First-principles data

When neutral interstitial O in MgZnO2 (R3m) (28-atom cell, from the pure elements) is calculated with MACE-MPA-0+D3(BJ) (machine-learned potential), the formation enthalpy is 1.14 eV. When the scandia(10-11) surface (R-3c) (4.4 Å film) is calculated with DFT (PBE), the average nearest-neighbor distance is 1.999 Å, the vertical distance between the film's topmost and bottommost nuclei is 2.772 Å and the minimum nearest-neighbour distance is 1.964 Å. We ran DFT (r2SCAN) on a freestanding sheet of HfSn2Te2S3Se (remark: doubtful) and found that its WF is 5.39 eV. We ran DFT (PBE) on the TaNbSi(11-20) surface (P3m1) (8.4 Å film) and found that its average nearest-neighbor distance is 2.508 Å, its vertical distance between the film's topmost and bottommost nuclei is 7.416 Å and its minimum nearest-neighbour distance is 2.443 Å. We ran DFT (PBEsol) on the (110) surface of tetragonal GeS2 (I-42d) (5.9 Å film) and found that its E_vac − E_CBM is 4.64 eV. We ran DFT (PBE) on the FeB-type titanium monosilicide(1 0 0) surface (9.8 Å film) and found that its average nearest-neighbor distance is 2.465 Å, its vertical distance between the film's topmost and bottommost nuclei is 8.174 Å and its minimum nearest-neighbour distance is 2.387 Å. When the HfTiGe2(0 1 0) surface (Amm2) (5.7 Å film) is calculated with vdW-DF2, the N(E) within ~0.2 eV of E_F is 0.868 states/eV per atom. We ran DFT (PBEsol) on a Fe atom occupying an Al lattice site (site 3 of 3) in InAlPSb (P1) (1 in 6) (remark: doubtful: the moment doesn't fit the electron count, so bands are partly filled on this k-mesh) and found that its total magnetic moment per cell is 3.882 Bohr magnetons and its maximum site-projected spin moment is 2.907 Bohr magnetons. Experiment gives Cd2SnO4 (Pbam) a volume of 12.51 Å³/atom (diffraction). When orthorhombic cadmium stannate is calculated with DFT (PBEsol), the cell volume per atom is 12.7 A^3/atom. We ran DFT-LDA on TiNi2In (Fm-3m) and found that its N(E) within ~0.4 eV of E_F is 0.806 states/eV per atom. We ran WC on the zirconium titanate(0 0 1) surface (P2/c) (10.2 Å film) (remark: doubtful: it includes the strain energy of another functional's geometry) and found that its E_surf is 1.16 J m-2. We ran DFT (r2SCAN) on the La2Ni2In(1 0 0) surface (P4/mbm) (3.8 Å film) (remark: doubtful) and found that its N(E) within ~0.2 eV of E_F is 0.677 states/eV per atom. Experimentally, SiO2 (amorphous, fused silica) has a mean surface energy of 0.3 J/m² (approximate, solid-vapour). We ran DFT (r2SCAN) on the (001) surface of alpha-cristobalite SiO2 (P41212) (15.8 Å film) and found that its E_surf is 2.21 J m-2. We ran DFT (PBEsol) on the (010) surface of CoFe (Cmmm) (4.0 Å film) and found that its WF is 4.98 eV. We ran PBE+D3(BJ) on the Cd2ZnTe3(1 0 0) surface (I-4m2) (6.8 Å film) and found that its E_vac − E_CBM is 3.54 eV. We ran DFT (PBEsol) on a neutral Nb-on-Ta antisite (next to 4 Nb and 4 Ta) in Ta3Nb (Fm-3m) (32-atom cell) and found that its mean outward displacement of first-shell atoms from the defect site is -0.011 Å and its largest host-atom relaxation distance is 0.019 Å. When a neutral missing Al atom (next to 4 As) in InAlSbAs (P3m1) (36-atom cell) is calculated with DFT (r2SCAN) (remark: doubtful: the moment doesn't fit the electron count, so bands are partly filled on this k-mesh), the total magnetic moment per cell is 2.015 Bohr magnetons and the maximum site-projected spin moment is 0.243 Bohr magnetons. When a Ge atom occupying a Ga lattice site in CrGaO3 (R3c) (25% Ge) is calculated with DFT (r2SCAN), the theoretical widest band gap in the vicinity of the Fermi level is 2.241 eV and the theoretical E_LUMO − E_HOMO is 0.000 eV. When YGaInN3 (Cm) is calculated with revPBE, the ΔH_f is -0.64 eV per atom. In experiments on bulk Si (diamond, Fd-3m), the smallest direct gap is 3.4 eV (approximate). When the (111) surface of diamond cubic Si (Fd-3m) (12.6 Å film, hydrogen-capped) is calculated with HSE06@PBE, the theoretical smallest direct gap is 2.410 eV. When 6R-calcium disilicide is calculated with DFT (PBEsol), the N(E) within ~0.4 eV of E_F is 0.195 states/eV per atom. When the ilmenite-type nickel(II) titanate(0001) surface (18.4 Å film) is calculated with PET-OMat-S (machine-learned potential), the E_surf is 1.74 J m-2. We ran optB88-vdW on Ge3Si3N8 (Cc) and found that its theoretical widest band gap in the vicinity of the Fermi level is 3.121 eV and its theoretical E_LUMO − E_HOMO is 3.121 eV. Measurements on LaSe (Fm-3m) find a formation enthalpy of -398.5 kJ/mol (298 K). We ran DFT (PBE) on rocksalt lanthanum monoselenide and found that its ΔH_f is -2.00 eV per atom.